Calculated properties

r2SCAN+rVV10 gives ScGaAlN₃ (space group No. 44) an electron effective mass m* of 0.51 m₀.
DFT-PBE predicts that Zr₂HfO₆ (space group No. 164) (at 5 gigapascals) has a lattice parameter a of 3.589 Å, a unit-cell parameter c of 8.792 Å, a density ρ of 7.736 g cm⁻³, a mean distance to the closest neighbouring atom of 2.194 Å, a minimum first-shell distance around O of 2.188 Å and a longest O–neighbour distance in the first coordination sphere of 2.205 Å.
DFT-HSE06 gives grattarolaite (Fe₃PO₇) (remark: not the ground state) a calculated band gap Eg of 3.24 eV.
DFT-r2SCAN predicts that InSe (space group No. 194) has an electronic DOS in a window of about ±0.2 eV centered on the Fermi energy of 0.332 states/eV per atom.
DFT-PBEsol predicts that Sr2GaMnO5F (space group Pmmm) (remark: not the ground state; doubtful) has an electronic DOS in a window of about ±0.2 eV centered on the Fermi energy of 0.091 states/eV per atom and a spin polarisation in the vicinity of the Fermi level of 87.29 %.
SevenNet-0 (machine-learned potential) gives MgZn3O4 (space group P3m1) a ΔEf of -1.77 eV per atom.
MACE-MPA-0 (machine-learned potential) predicts that Al5N2P2As (space group I-4m2) (remark: doubtful: it relaxed to a cell whose proportions differ from the given one's by over 8%; without LO-TO splitting) has a highest Γ-point phonon frequency of 525 1/cm.
DFT-PBEsol predicts that MgCd₃Zn₂S₆ (space group No. 156) has a wavenumber of the lowest-lying optical phonon at the Brillouin zone centre (negative if imaginary) of 27.73 1/cm, an average ε∞ of 5.828 and a direction-averaged n(0) of 2.414.
PET-MAD-S 1.6 (machine-learned potential) gives Ta₂WGe₆ (space group No. 21) a cell volume per atom of 15.6 Å³/atom.
PET-OMat-S (machine-learned potential) predicts that In2Ni3Sn2 (space group C2/m) (remark: doubtful: it relaxed to a cell whose proportions differ from the given one's by over 8%) has a GH of 16.49 GPa, a Young's modulus (Voigt–Reuss–Hill average) of 46.19 GPa, a Poisson's ratio νH in the Hill approximation of 0.401, a longitudinal sound velocity vl (polycrystalline) of 3.476 km/s, a polycrystalline shear wave velocity of 1.415 km/s and a Debye temperature ΘD from the average sound velocity of 180.3 K.
PET-OMat-S (machine-learned potential) gives delafossite AgTaN2 (space group R-3m) a bulk modulus B of 173 GPa.
DFT (LDA) gives Sn4S5Se3 (space group R3m) (+1.6% biaxial strain in the (0001) plane) (remark: doubtful) a hole eff. mass (directional harmonic avg.) of 0.747 m₀.
DFT (LDA) gives an ultrathin sheet of WSe₂ (in-plane strain: +2.4%, biaxial) a vacuum work function of 5.28 eV.
DFT-r2SCAN gives ordered W₀.₅Mo₀.₅N (space group No. 25) an electronic DOS in a window of about ±0.2 eV centered on the Fermi energy of 0.509 states/eV per atom and an average electron speed at the Fermi level of 5.571 10⁵ m/s.
PBE+U predicts that Na₂LiVO₃ (space group No. 58) has a ΔEf of -1.95 eV per atom.
DFT-PBEsol predicts that InSbTe₃ (space group No. 8) (at 2 gigapascals) has a longest In–neighbour distance in the first coordination sphere of 2.848 Å and a volume strain εV of -9.408 %.
PET-OMAD-S (machine-learned potential) predicts that NbN (space group No. 109) (-2.25% (001) biaxial strain, out-of-plane dimension fixed) has a wavenumber of the lowest-lying optical phonon at the Brillouin zone centre (negative if imaginary) of 225.8 1/cm.
DFT-PBEsol predicts that Pb₃Ge₃WO₁₂ (space group No. 146) has a cell volume per atom of 17.1 Å³/atom.
DFT-PBE gives Sr₂PtTeO₆ (space group No. 87) a ΔEf of -1.66 eV per atom.
DFT-PBE gives Cd3PAs (space group P-6m2) an electronic DOS in a window of about ±0.2 eV centered on the Fermi energy of 0.082 states/eV per atom.
WC gives Fe₂Co₂PdNi₃ (space group No. 25) a cell volume per atom of 11.3 Å³/atom.
DFT-PBE gives In₂Sc₃Al₃N₈ (space group No. 8) a hole eff. mass (directional harmonic avg.) of 0.925 m₀.
MACE-MPA-0 (machine-learned potential) predicts that PbHgTe₂ (space group No. 166) has a ΔEf of -0.21 eV per atom.
CHGNet 0.3.0 (machine-learned potential) predicts that L12 Pt₃Al has a bulk modulus B of 200 GPa.
HSE03 gives YAl₂InN₄ (space group No. 119) a calculated lowest direct bandgap of 2.102 eV.
DFT-r2SCAN gives ordered Mg₀.₇₅Zn₀.₂₅O (space group No. 166) (-1% strain applied along the [112̄0] axis) a cell volume per atom of 9.3 Å³/atom.
PET-OMAD-S+D3(BJ) (machine-learned potential) gives cristobalite-like BPO₄ a cell volume per atom of 10.4 Å³/atom. Experimentally, BPO4 (I-4) has a volume of 10.38 Å³/atom (diffraction).
PBE+D4 predicts that BiSbO₂Te₂ (space group No. 65) (at 3 gigapascals) has an electronic DOS in a window of about ±0.2 eV centered on the Fermi energy of 0.341 states/eV per atom.
PBE0 predicts that GeSi5 (space group C2/m) (-0.5% uniaxial strain along [001]) (remark: doubtful: the k-points may have missed a band edge, or a crossing of bands) has a calculated band gap Eg of 1.61 eV.
r2SCAN+D3(BJ) gives CdI2-type PtSe₂ (remark: doubtful: it relaxed to a cell whose proportions differ from the given one's by over 8%) a wavenumber of the lowest-lying optical phonon at the Brillouin zone centre (negative if imaginary) of 177.1 1/cm.
PBEsol0 predicts that Li₃CuB₄C₄ (space group No. 10) (-1.5% strain applied along the [001] axis) (remark: doubtful: the step to a band edge, which was taken from another method's bands, may not hold here) has a calculated band gap Eg of 1.18 eV.
vdW-DF-cx predicts that CoMo₂ (space group No. 69) has a ΔEf of 0.04 eV per atom.